{"compound": "HfTiSe2Te2", "space_group": "P-3m1", "system": "+1.5% uniaxial strain along [11-20]", "method": "rVV10", "volume [Å3/atom]": 27}
{"compound": "ordered Ge0.25Sn0.75Te0.75Se0.25", "space_group": "#38", "method": "PET-OMAD-S (machine-learned potential)", "volume [Å3/atom]": 29}
{"compound": "AlCuPdRh", "space_group": "#216", "system": "+2% biaxial strain in the (111) plane", "method": "r2SCAN+D3(BJ)", "volume [Å3/atom]": 13}
{"compound": "ordered Cs0.5Rb0.5GeF3", "space_group": "#6", "method": "PET-MAD-S 1.6 (machine-learned potential)", "volume [Å3/atom]": 21}
{"compound": "WTa4", "space_group": "#166", "method": "HSE06 hybrid DFT", "volume [Å3/atom]": 18}
{"compound": "Zn2HgSSe2", "space_group": "#44", "method": "r2SCAN meta-GGA", "volume [Å3/atom]": 24}
{"compound": "In2GaN3", "space_group": "P-3m1", "system": "at 10 GPa", "method": "r2SCAN meta-GGA", "volume [Å3/atom]": 11}
{"compound": "gray elemental selenium", "system": "+2% uniaxial strain along [0001]", "method": "r2SCAN+D3(BJ)", "volume [Å3/atom]": 27, "measured": "unstrained Se (P3121): volume = 27.26 Å³/atom (diffraction)"}
{"compound": "CsLi2BiBr6", "space_group": "R-3", "system": "+0.5% biaxial strain in the (10-10) plane", "method": "SevenNet-0 (machine-learned potential)", "volume [Å3/atom]": 39}
{"compound": "RuTaGe", "space_group": "#187", "method": "DFT-LDA", "volume [Å3/atom]": 15}
{"compound": "InZnTi4P2", "space_group": "#187", "method": "DFT (PBEsol)", "volume [Å3/atom]": 17}
{"compound": "ThRbCsGeS4", "space_group": "#10", "method": "HSE06 hybrid DFT", "volume [Å3/atom]": 29}